First-principles data

| Formula | Space group | System | experiment | Functional | Remark | Result |
|---|---|---|---|---|---|---|
| RuIr | P-6m2 | (11-20) surface, 4.1 Å film | - | rev-vdW-DF2 | - | vacuum work function 5.0 eV |
| monoclinic Ti11SbAl4C8 | Pm | near pair | - | GGA-PBEsol | - | electronic density of states near the Fermi level (within about 0.4 eV) 0.366 states/eV per atom; pairwise interaction energy ΔE_int (positive = repulsive) 0.158 eV |
| monoclinic Sn3ZrSe8 | P2/m | - | - | r²SCAN+D3(BJ) | - | a-axis length 9.004 Å; b 3.810 Å; c-axis length 9.205 Å |
| beta-bismuth tantalate | - | - | band gap 2.77 eV (powder, UV-visible diffuse reflectance) | AM05 | - | theoretical width of the largest electronic gap close to E_F 2.831 eV; theoretical energy separation between the highest filled and lowest empty states 2.831 eV |
| tetragonal AlBiO3 | P4mm | antimony substitutional on bismuth, 1 of 8 replaced | - | GGA-PBEsol | - | theoretical width of the largest electronic gap close to E_F 1.624 eV; theoretical energy separation between the highest filled and lowest empty states 1.624 eV |
| tetragonal Mn3Si4 | I4/mmm | - | - | MACE-MPA-0 (machine-learned potential) | - | elastic constant C44 30.91 GPa; VRH Poisson's ratio 0.339; polycrystalline longitudinal elastic wave velocity v_l 6.218 km/s; polycrystalline transverse sound velocity 3.069 km/s; Debye temperature from elastic constants 460.9 K |
| rhombohedral Ni3Ba | R-3m | - | - | SevenNet-l3i5 (machine-learned potential) | - | shear modulus (VRH average) 31.91 GPa; isotropic Young's modulus in the Voigt–Reuss–Hill (VRH) scheme 86.55 GPa; elastic constant C11 192.7 GPa; elastic constant C12 79.06 GPa; elastic constant C13 44.30 GPa; elastic constant C33 186.2 GPa |
| Zr3Ni4Si2 | P31m | neutral Zr vacancy, 27-atom cell | - | r²SCAN | - | average outward relaxation of the first-neighbor shell around the defect -0.056 Å; maximum host-atom displacement 0.410 Å |
| orthorhombic GaIn4P3As2 | Imm2 | (100) slab, film thickness 6.2 Å | - | r²SCAN | - | CBM depth below vacuum 4.5 eV |
| monoclinic Au2ScLuBa2Te6 | C2/m | - | - | GGA-PBEsol | - | mean interatomic distance between scandium and its 6 nearest neighbouring atoms 2.965 Å; mean interatomic distance between lutetium and its 6 nearest neighbouring atoms 3.051 Å |
| AuPdSrAs2 | - | (100) thin film, thickness ≈ 9 Å, indices referred to the ordered cell, Ag substituted for the outermost Au | - | HISS+SOC | - | electronic density of states near the Fermi level (within about 0.2 eV) 0.304 states/eV per atom |
| rhombohedral Ge5Si4C | R3m | (11-20) slab, film thickness 7.6 Å | - | HISS | - | ionization potential (IP) 5.0 eV |
| tetragonal CoIrFe4Si2 | P-4m2 | neutral cobalt on the iridium site, 32-atom supercell, referenced to the pure elements | - | rVV10 | doubtful: it includes the strain energy of another functional's geometry | E_form -0.4 eV |
| Mg2Eu | - | (10-10) film, about 11 Å thick, with Sr for the outermost Eu | - | GGA-PBEsol | doubtful | electronic density of states near the Fermi level (within about 0.2 eV) 1.080 states/eV per atom |
| monoclinic CoMg4 | C2/c | - | - | EAM (force field) | doubtful: it relaxed to a cell whose proportions differ from the given one's by over 8% | volume 21 Å^3/atom |
| hexagonal InZnTi4O2 | P-6m2 | neutral zinc on the titanium site (site 2 of 2), 32-atom simulation cell | - | r²SCAN | - | average outward relaxation of the first-neighbor shell around the defect 0.040 Å; maximum host-atom displacement 0.235 Å |